Formula & Space group & System & Functional & Result & experiment \\
\hline
K$_{3}$B$_{6}$O$_{10}$Br & R3m & - & PBE0 & lattice parameter a 10.108 angstrom; lattice constant c 8.974 angstrom & a = 10.125, c = 8.869 Å (296 K, diffraction) \\
zinc-blende HgSe & - & - & B3LYP & enthalpy of formation -0.18 eV/atom & formation enthalpy = -58.6 kJ/mol (sphalerite) \\
orthorhombic SrZrO$_{3}$ & Pnma & structure from r2SCAN relaxation & G0W0 and the Bethe-Salpeter equation, for the lowest exciton, which may be dark or indirect & calculated optical band gap energy 5.33 eV & - \\
Rb$_{3}$Sb$_{2}$Br$_{9}$ & P$\bar{3}$m1 & r2SCAN+rVV10 optimized structure & G₀W₀@r2SCAN, plus r2SCAN's shift by spin-orbit coupling & calculated band gap 3.03 eV & optical gap = 2.48 eV (at an unstated temperature) \\
scheelite-type NaIO$_{4}$ & - & - & r2SCAN+D3 & high-frequency dielectric constant ε$_{∞}$ 3.04 & - \\
dolomite (CaMg(CO$_{3}$)$_{2}$) & - & - & r2SCAN0 & lattice parameter a 4.782 angstrom; lattice constant c 15.901 angstrom & a = 4.803, c = 15.984 Å (dolomite) \\
CsGdCdSe3 & Cmcm & on the r2SCAN+rVV10 structure & r2SCAN+U, with Gd³⁺ and U = 5 eV & calculated band gap 2.39 eV & band gap = 2.6 eV (single crystal, (010) face) \\
γ-Sn$_{3}$N$_{4}$ & - & structure from r2SCAN relaxation & QSGW with the vertex & calculated band gap 1.92 eV & band gap = 1.55 eV (γ, spinel) \\